Simulation summary

formula; symmetry; system; functional; remark; result; expt.
SiGe; P3m1; -; PBEsol; -; "elastic modulus C33 172.9 GPa; elastic modulus C44 50.05 GPa; Poisson's ratio (Hill) 0.225; empirical Vickers hardness estimate 8.258 GPa; polycrystalline P-wave velocity 6.295 km/s; speed of sound (shear waves, polycrystal) 3.749 km/s"; -
TiO2-II; Pbcn; +1.6% uniaxial strain along [001]; GFN1-xTB (tight binding); -; calculated bandgap energy 1.99 eV; TiO2 (Pbcn): band gap = 3.18 eV (powder, nanostructure, valence-loss EELS and UV-VIS diffuse reflectance)
CuPt-ordered Ga2AsSb; -; -3% uniaxial strain along [1-100]; LDA+SOC; -; density of states N(E) averaged over approximately EF ± 0.2 eV 0.043 states/eV per atom; -
HfSiS; P4/nmm; +2% biaxial strain in the (001) plane; PBE; -; cell volume per atom 17.1 A^3/atom; unstrained HfSiS (P4/nmm): volume = 16.52 Å³/atom (diffraction)
fluoroperovskite TlCaF3; -; -; PET-OMat-S (machine-learned potential); without LO-TO splitting; highest phonon wavenumber at q = 0 (without LO–TO splitting) 384 cm⁻¹; -
Na2TaNbO6; R3; +0.75% biaxial strain in the (0001) plane; PET-OMat-S (machine-learned potential); -; cell volume per atom 13.6 A^3/atom; -
Ti2SiGe3; C2; -0.5% uniaxial strain along [001]; r2SCAN; -; "lattice parameter a 4.975 angstrom; length of lattice vector b 8.532 angstrom; lattice constant c 4.981 angstrom; crystallographic density Dx 6.170 g cm⁻³; avg. NN distance rNN 2.589 angstrom; smallest first-neighbour distance of germanium 2.587 angstrom"; -
Sr3Nb2TiO9; P-3m1; -; MACE-MPA-0 (machine-learned potential); -; "G_Hill 84.06 GPa; E_VRH 216.5 GPa; elastic modulus C11 275.6 GPa; elastic modulus C12 109.6 GPa; elastic modulus C13 123.6 GPa; elastic modulus C33 263.7 GPa"; -
SbB3N4; P-6m2; -; rev-vdW-DF2; -; heat of formation 1.07 eV per atom; -
RbCuTiN2; P-4m2; -1.5% uniaxial strain along [100]; PBE; -; directional harmonic mean hole mass ⟨1/mh*⟩⁻¹ 1.378 m₀; -
NaFeO2; C2/m; -0.75% biaxial strain in the (001) plane; PET-OMat-S (machine-learned potential); -; "E_strain 1.190 meV per atom; half-trace of the in-plane stress tensor (compression negative) -2.356 GPa"; -
As2Se3; C2/m; -; CHGNet 0.3.0+D3(BJ) (machine-learned potential); doubtful: it relaxed to a cell whose proportions differ from the given one's by over 8%; cell volume per atom 22.8 A^3/atom; volume = 23.13 Å³/atom (diffraction)
Ru; Fm-3m; -; PBEsol; -; "density of states N(E) averaged over approximately EF ± 0.2 eV 1.043 states/eV per atom; avg. Fermi velocity vF 6.964 10⁵ m/s; G_Hill 208.4 GPa; E_VRH 520.1 GPa; elastic modulus C11 526.3 GPa; elastic modulus C12 252.1 GPa"; "Ru (P63/mmc): shear modulus = 172 GPa; Ru (hcp, P63/mmc): Young's modulus = 422 GPa"
MnFe4Pt2Ni3; Pm; -0.5% uniaxial strain along [010]; MACE-MPA-0 (machine-learned potential); -; "E_strain 0.216 meV per atom; uniaxial stress (tension positive) -1.097 GPa"; -
MoSSe; P-6m2; -; PBE+D3(BJ); -; electron effective mass 0.65 m₀; -
AlB2-type HfB2; -; at 12 GPa; PBEsol; -; "density of states N(E) averaged over approximately EF ± 0.2 eV 0.095 states/eV per atom; Drude plasma energy ħω_p averaged over directions 4.880 eV; intraband plasma frequency ωp (E ∥ ab) 4.973 eV; Drude plasma frequency for light polarized along c 4.689 eV; (ρλ)_avg over directions 20.98 10⁻¹⁶ Ω m²; (ρλ)_ab 20.22 10⁻¹⁶ Ω m²"; -
hexagonal ZnSe; -; -; revPBE+D3(BJ); -; lowest q = 0 optical phonon frequency ν_opt (minus sign if imaginary) 51.09 cm⁻¹; -
paraelectric LiTaO3; -; -0.75% uniaxial strain along [1-100]; PW91; -; cell volume per atom 10.9 A^3/atom; unstrained LiTaO3 (R3c): volume = 10.56 Å³/atom (diffraction)
B2 RuAl; Pm-3m; +3% biaxial strain in the (001) plane, other dimensions held; PBEsol; -; "density of states N(E) averaged over approximately EF ± 0.2 eV 0.834 states/eV per atom; avg. Fermi velocity vF 5.318 10⁵ m/s; E_strain 33.73 meV per atom; half-trace of the in-plane stress tensor (compression negative) 12.89 GPa"; -
Ti3IrSi4; Pm; -0.8% biaxial strain in the (001) plane; PBEsol; -; cell volume per atom 14.1 A^3/atom; -
NaLaPI; P4/mmm; on the lattice of NaLaAsI; PET-OMat-S (machine-learned potential); -; "G_Hill 21.17 GPa; E_VRH 52.60 GPa; elastic modulus C11 76.06 GPa; elastic modulus C12 29.19 GPa; elastic modulus C13 10.23 GPa; elastic modulus C33 60.85 GPa"; -
InGa3P3Sb; Pmm2; -2.4% uniaxial strain along [100]; PBEsol+D3(BJ); -; density of states N(E) averaged over approximately EF ± 0.2 eV 0.051 states/eV per atom; -
AgCuAs2S2; Pmn21; -; PBE+D3(BJ); -; density of states N(E) averaged over approximately EF ± 0.4 eV 0.090 states/eV per atom; -
TiF3; -; 2D form, +1% biaxial strain in its plane; WC; -; magnetization M 0.25 μB per atom; -
Sc3GaN4; Pmmm; -; PET-MAD-S 1.6 (machine-learned potential); -; bulk modulus K 207 GPa; -
Mg2PBr; R-3m; -; HSE06@PBE; -; calculated bandgap energy 1.88 eV; -
FePtNi2; Pmmm; +2.4% biaxial strain in the (001) plane; PBEsol; -; "density of states N(E) averaged over approximately EF ± 0.2 eV 1.150 states/eV per atom; avg. Fermi velocity vF 2.522 10⁵ m/s; spin polarization near the Fermi level -59.83 %; highest spin moment of any atom 2.843 μ_B"; -
CdGeP2 chalcopyrite; -; -; HSE06@PBE; -; calculated Eg^dir 1.555 eV; band gap = 1.72 eV (chalcopyrite)
TiTaWSi6; P2; +1.5% uniaxial strain along [001]; PET-OMat-S (machine-learned potential); -; cell volume per atom 14.3 A^3/atom; -
NbSTe; P3m1; P3m1 order with 20% unlike pairs; rev-vdW-DF2; doubtful: it includes the strain energy of another functional's geometry; ΔE relative to the P-6m2 ordered structure (30% unlike pairs) -15.57 meV per atom; -
Mg2SnSiAs4; I-4; -; SevenNet-0 (machine-learned potential); without LO-TO splitting; highest phonon wavenumber at q = 0 (without LO–TO splitting) 330 cm⁻¹; -
rock-salt InN; Fm-3m; -; PBEsol; -; bulk modulus K 179 GPa; bulk modulus = 170 GPa (rocksalt)